First-principles data

## perovskite SnBaO$_{3}$, uniaxial strain ε = -1.5% along [110]
PBE+rVV10L results
calculated E$_{g}$ (direct): 1.017 eV
measured: unstrained SnBaO3 (Pm-3m): smallest direct gap 3.5 eV (single crystal, onset of direct absorption, approximate, ellipsometry)

## NaNbSe2 (space group P63/mmc)
PBEsol results
Voigt–Reuss–Hill shear modulus: 42.11 GPa
Young's modulus (Voigt–Reuss–Hill average): 104.5 GPa
stiffness matrix element C11: 135.4 GPa
stiffness matrix element C12: 40.40 GPa
stiffness matrix element C13: 35.36 GPa

## Pb2ScTaO6 (space group P4/mmm)
MACE-MPA-0 (machine-learned potential) results
cell volume per atom: 13.8 Å^3/atom

## Cd5MnSe2Te4 (space group Cm)
PBE results
m$_{e}$*: 0.05 m0

## tetragonal ordered Ba$_{0.5}$Sr$_{0.5}$TiO$_{3}$ (space group P4/mmm, #123), uniaxial strain ε = +1% along [001]
PBE results
elastic strain energy: 0.857 meV per atom
tension-positive uniaxial stress: 2.304 GPa

## monoclinic MoS$_{2}$ (space group P2$_{1}$/m, #11)
r²SCAN+D3(BJ) results
cell volume per atom: 18.1 Å^3/atom
measured: MoS2 (R3m): volume 17.73 Å³/atom (diffraction)

## InGa3Se4 (space group P3m1)
PET-OMAD-S (machine-learned potential) results
remark: doubtful: it includes the strain energy of another functional's geometry
formation enthalpy: -0.52 eV atom⁻¹

## SnSi3O8 (space group Cmmm)
PBE results
calculated E$_{g}$ (direct): 3.354 eV

## L12 AuAg3 (space group Pm-3m)
PBEsol results
cell volume per atom: 16.7 Å^3/atom

## Ni (space group Fm-3m)
PBEsol results
lattice parameter a: 3.464 Å
mass density: 9.383 g/cm³
average nearest-neighbor distance ⟨d$_{NN}$⟩: 2.449 Å
measured: a = 3.52 Å (fcc, 298 K), density 8.902 g/cm³ (cubic close-packed, 298 K)

## SnZrS$_{2}$Se$_{2}$, two-dimensional (2D) nanosheet
PBEsol results
average nearest-neighbor distance ⟨d$_{NN}$⟩: 2.608 Å
vertical height h between the lowest and highest atoms: 3.290 Å
lattice parameter a: 3.658 Å
cell length b: 6.501 Å
mean distance d$_{avg}$ of the 6 nearest atoms from the Zr site: 2.644 Å

## HfGeSi4N8 (space group I-4), -1.5% biaxial strain in the (001) plane
PET-MAD-S 1.6 (machine-learned potential) results
cell volume per atom: 10.6 Å^3/atom